When the (11-20) surface plane of MgGaInO4 (R3m) (slab thickness = 8.5 Å) is calculated with DFT-PBE, the specific surface energy is 1.09 J m⁻².

When a neutral arsenic-on-selenium antisite (site 1 of 2) in a sheet of diarsenic triselenide (supercell size: 30 atoms) is calculated with LAK, the ionization potential (IP) is 5.32 eV.

We ran DFT-PBEsol on the (100) surface plane of AlFeF5 (Immm) (slab thickness = 7.2 Å) and found that its ionization potential (IP) is 4.44 eV.

When a tin-on-aluminum substitution in AlInMgO4 (R3m) (1 out of 4) is calculated with DFT-PBEsol, the a is 3.339 angstrom, the unit cell dimension c is 25.46 angstrom, the avg. dopant–NN distance (5 neighbors) is 2.064 angstrom and the relative change in mean atomic volume is 4.827 %.

We ran DFT-PBE on the (010) surface plane of ZnPdSr2Si6 (Cm) (slab thickness = 4.4 Å) and found that its theoretical electronic band gap is 0.00 eV.

We ran DFT-PBEsol on GeSi5C5Sn (P3m1) and found that its DOS near EF (about ±0.4 eV) is 0.159 states/eV per atom.

We ran DFT-PBE on full-Heusler Pd2LiGe and found that its DOS near EF (about ±0.2 eV) is 0.431 states/eV per atom and its avg. Fermi velocity vF is 7.397 10⁵ m/s.

We ran DFT-PBE on the (10-10) surface plane of NiAs-type PtSb (P6_3/mmc) (slab thickness = 3.7 Å) and found that its DOS near EF (about ±0.2 eV) is 0.935 states/eV per atom.

When the (11-20) surface plane of hexagonal nickel monotelluride (slab thickness = 4.0 Å) is calculated with DFT-PBE (remark: doubtful), the DOS near EF (about ±0.4 eV) is 1.063 states/eV per atom.

We ran DFT-PBEsol on a neutral Ti vacancy in Ti2NbAl9 (C2/m) (36-atom cell) and found that its DOS near EF (about ±0.4 eV) is 0.361 states/eV per atom.

We ran MACE-MPA-0 (machine-learned potential) on InAl5P3As3 (Cm) and found that its formation energy is -0.48 eV/atom.

When a neutral hydrogen interstitial defect in rubidium hexachloroplumbate(IV) (Fm-3m) (supercell size: 36 atoms) is calculated with HSEsol, the net spin magnetisation per cell is 1 Bohr magnetons and the largest local spin magnetic moment μ_spin is 0.233 Bohr magnetons.

We ran PET-OMat-S (machine-learned potential) on Pb4Sr3Ba (Cm) and found that its transverse sound velocity vt of the polycrystalline aggregate is 1.419 km/s and its Debye temperature from elastic constants is 139.0 K.

When Al2ScYN4 (P1) is calculated with PBE0, the theoretical electronic band gap is 2.87 eV.

When the (11-20) surface plane of Al3PAs2 (P3m1) (slab thickness = 7.9 Å) is calculated with DFT-PBE (remark: doubtful: it includes the strain energy of another functional's geometry), the specific surface energy is 0.76 J m⁻².

When triarsenic acid (P-1) is calculated with rev-vdW-DF2, the V/N is 10.3 Å3/atom. When H5As3O10 (P-1) is measured, the volume is 10.29 Å³/atom (diffraction).

We ran PBE+rVV10L on the (11-20) surface of Pb2SSe (R-3m) (4.2 Å film) and found that its EA is 3.17 eV.

When the (111) surface of L12 ZnPt3 (Pm-3m) (9.1 Å film) is calculated with RPBE, the WF is 5.02 eV.

We ran DFT-PBEsol on a neutral vacant oxygen site (site 5 of 8) in AlGa3GeO8 (Cm) (26-atom simulation cell, with respect to the elemental phases) and found that its E_form is 5.83 eV.

When a neutral Ta vacancy in TiTaAl6 (P4/mmm) (32-atom cell, from the pure elements) is calculated with DFT-r2SCAN, the E_form is 1.93 eV.

When half-Heusler ZrCoSb (F-43m) is calculated with DFT-PBEsol, the me* is 1.69 m0.

When an oxygen-on-carbon substitution in rocksalt titanium(IV) carbide (Fm-3m) (1 out of 16) is calculated with DFT-r2SCAN, the a is 4.329 angstrom, the avg. dopant–NN distance (6 neighbors) is 2.205 angstrom and the relative change in mean atomic volume is -0.283 %.

We ran DFT-PBE on a neutral zinc-on-magnesium antisite (site 2 of 3) in ZnCdMg6O8 (P4/mmm) (supercell size: 32 atoms) and found that its mean radial shift ⟨Δr⟩ of the defect's first neighbours (negative if inward) is 0.031 angstrom and its greatest distance moved by any host atom is 0.039 angstrom.

When the (010) surface plane of WPSb (Cmc2_1) (slab thickness = 18.1 Å) is calculated with DFT-PBEsol, the specific surface energy is 1.23 J m⁻².